Cd6Rh2Pt [P-3m1] by GGA-PBEsol => mean atomic volume 17.4 Å³/atom
IrCo₂Cu₂Al [Imm2] by r²SCAN => mean atomic volume 12.5 Å³/atom
W₂MoCo₂Si₄ [P3m1] by r²SCAN => mean atomic volume 14.8 Å³/atom
C₈H₆S₂ [P2₁/c] by r²SCAN+D3(BJ) => mean atomic volume 11.4 Å³/atom; vs measured: volume = 11.00 Å³/atom (100 K, diffraction)
CoRu₅Sn₆ [C2/m], under biaxial strain of -2.4% in the (001) plane by r²SCAN (remark: doubtful) => mean atomic volume 19.0 Å³/atom
ordered K₀.₅Na₀.₅Zn₀.₅Cd₀.₅Sb₀.₅As₀.₅ [P3m1] by r²SCAN => mean atomic volume 27.5 Å³/atom
Fe₈Rh₃Mn₂Ni₃ [Amm2] by MACE-MPA-0 (machine-learned potential) => mean atomic volume 12.2 Å³/atom
Cs₂RbAgF₆ [Fm-3m] by SevenNet-0 (machine-learned potential) => mean atomic volume 22.2 Å³/atom
NbSi [Cmmm] by r²SCAN+rVV10 => mean atomic volume 15.8 Å³/atom
SmS₂ [Pbcm] by rVV10 => mean atomic volume 23.3 Å³/atom
PtPdSi₂ [Pmc2₁] by r²SCAN => mean atomic volume 15.0 Å³/atom
ScFeNiGe₂ [I-4m2] by SevenNet-0 (machine-learned potential) => mean atomic volume 15.1 Å³/atom
α-O, initial space group C2/c by BEEF-vdW => mean atomic volume 18.3 Å³/atom
CO₂ [Pa-3], at 4 GPa by LDA => mean atomic volume 10.6 Å³/atom; vs measured: CO2 (Pa-3) at ambient pressure: volume = 14.82 Å³/atom (150 K, diffraction)
B₆PBi₃Sb₂ [P3m1] by SevenNet-0 (machine-learned potential) => mean atomic volume 18.8 Å³/atom
Li₂CaAg₂P₂ [R-3m], under biaxial strain of -0.8% in the (10-10) plane by GGA-PBEsol => mean atomic volume 16.7 Å³/atom
Fe2Ni9As [P4/mmm], at 5 GPa by MACE-MPA-0 (machine-learned potential) => mean atomic volume 11.1 Å³/atom
K₂GeBr₆ [I4/m] by HSE06 => mean atomic volume 32.5 Å³/atom
InSbSe₂ [C2/m] by GGA-PBEsol => mean atomic volume 29.6 Å³/atom
VTi2Si3C6 [P3m1], +1% uniaxial strain along [11-20] by r²SCAN => mean atomic volume 11.5 Å³/atom
Ag2CuAl5 [Cmmm], -0.75% biaxial strain in the (010) plane by GGA-PBEsol => mean atomic volume 15.4 Å³/atom
ordered CuIn₀.₅Ga₀.₅O₂ [P-6m2] by LDA => mean atomic volume 11.9 Å³/atom
CaMgCu₂As₂ [P-3m1] by LDA => mean atomic volume 17.1 Å³/atom
CaPdP [P6₃/mmc], under biaxial strain of +2% in the (10-10) plane by PET-OMat-S (machine-learned potential) => mean atomic volume 20.8 Å³/atom